Calculated properties

Crystal  Space group  Case  Theory  Remark  Highest zone-center phonon frequency [cm-1]  expt.
CaRbSbI$_{6}$  P312, no. 149  -  DFT (PBEsol)  without LO-TO splitting  189  -
tetragonal KN$_{3}$  I4/mcm, no. 140  under uniaxial strain of -3% in the [100] direction  r2SCAN meta-GGA  without LO-TO splitting  2113  unstrained KN3 (I4/mcm): highest zone-centre phonon = 2002 cm⁻¹ (infrared)
GaRh$_{7}$  Fm$\bar{3}$m, no. 225  under uniaxial strain of +1.6% in the [001] direction  r2SCAN meta-GGA  without LO-TO splitting  261  -
ordered Mg$_{0.5}$Cd$_{0.25}$Hg$_{0.25}$Te  P3m1, no. 156  -  r2SCAN meta-GGA  without LO-TO splitting  266  -
ZnSrS$_{2}$O$_{8}$  P$\bar{3}$m1, no. 164  -  MACE-MPA-0 (machine-learned potential)  without LO-TO splitting  1119  -
NiAuIrTa  I$\bar{4}$m2, no. 119  -  DFT (PBEsol)  without LO-TO splitting  194  -
Ti$_{2}$Hf  P6/mmm, no. 191  at the lattice parameters of HfZr$_{2}$  HSE06 hybrid DFT  without LO-TO splitting  154  -
NaHf2N3  P-3m1  +1% biaxial strain in the (0001) plane  BLYP  without LO-TO splitting  606  -
ordered Mg$_{0.25}$Hg$_{0.75}$S$_{0.5}$Te$_{0.5}$  Pm, no. 6  ε$_{biax}$ = +0.8% in the (001) plane  DFT (PBEsol)  without LO-TO splitting  342  -
LuBa$_{2}$O$_{3}$F  P4/nmm, no. 129  -  DFT (PBEsol)  without LO-TO splitting  572  -
PbZn3S3Te  P3m1  -  PET-MAD-S 1.6 (machine-learned potential)  without LO-TO splitting  320  -
SnYN$_{2}$  R$\bar{3}$m, no. 166  -  optB88-vdW  without LO-TO splitting  447  -
AlZn$_{2}$AgTe$_{4}$  I$\bar{4}$2m, no. 121  -  DFT (PBEsol)  without LO-TO splitting  309  -
Ga$_{8}$NP$_{7}$  P$\bar{4}$m2, no. 115  -  r2SCAN meta-GGA  without LO-TO splitting  503  -
HgBa$_{2}$O$_{2}$Cl$_{2}$  C2/m, no. 12  -  MACE-MPA-0+D3(BJ) (machine-learned potential)  without LO-TO splitting  561  -
PdIn2SnBi  P3m1  -  HSE06 hybrid DFT  without LO-TO splitting  150  -
wurtzite InAs  P63mc  +1.6% uniaxial strain along [0001], other dimensions held  vdW-DF2  without LO-TO splitting  181  InAs (P63mc): highest zone-centre phonon = 217.2 cm⁻¹ (nanostructure, 78 K, Raman scattering)
LuLaCdSiO$_{6}$  R3, no. 146  -  BEEF-vdW  without LO-TO splitting  680  -
ordered Al$_{0.6}$Ga$_{0.4}$As  Imm2, no. 44  -  PBE0  without LO-TO splitting  372  -
NiPt$_{2}$Nb  I$\bar{4}$m2, no. 119  -  HSE06 hybrid DFT  without LO-TO splitting  203  -
ordered Cd$_{0.4}$Zn$_{0.6}$S$_{0.4}$Te$_{0.6}$  R3m, no. 160  -  MACE-MPA-0 (machine-learned potential)  without LO-TO splitting  274  -
Ag$_{2}$Si  P4/nmm, no. 129  -  DFT (PBEsol)  without LO-TO splitting  299  -
ZrCdN$_{2}$  R$\bar{3}$m, no. 166  -  AM05  without LO-TO splitting  583  -
Cs$_{3}$SO$_{4}$F  P$\bar{4}$3m, no. 215  -  vdW-DF3-opt2  without LO-TO splitting  1033  -
K2SF6  Fm-3m  -  PET-MAD-S 1.6 (machine-learned potential)  without LO-TO splitting  511  -
KCsSe  P4$_{2}$/mmc, no. 131  -  SG4  without LO-TO splitting  116  -
MgCu2SiSe4  Pmn21  +2.4% uniaxial strain along [010], other dimensions held  DFT (PBEsol)  without LO-TO splitting  397  -
hexagonal diamond Sn  P6$_{3}$/mmc, no. 194  -  r2SCAN meta-GGA  without LO-TO splitting  192  Sn (β-Sn, I41/amd): highest zone-centre phonon = 126.6 cm⁻¹ (Γ5 mode, zero-pressure value of fit to pressure data, Raman spectroscopy)
In3Al2P2As3  Imm2  -  MACE-MPA-0 (machine-learned potential)  without LO-TO splitting  373  -
PbSnGe$_{3}$Si$_{3}$  Pm, no. 6  ε$_{biax}$ = +2% in the (001) plane  DFT (PBEsol)  without LO-TO splitting  369  -
CoCN$_{2}$  P6$_{3}$/mmc, no. 194  ε$_{biax}$ = -2% in the (0001) plane  HSE06 hybrid DFT  without LO-TO splitting  2051  -
Li$_{2}$PtSc  P4/mmm, no. 123  at 10 gigapascals  DFT (PBEsol)  without LO-TO splitting  482  -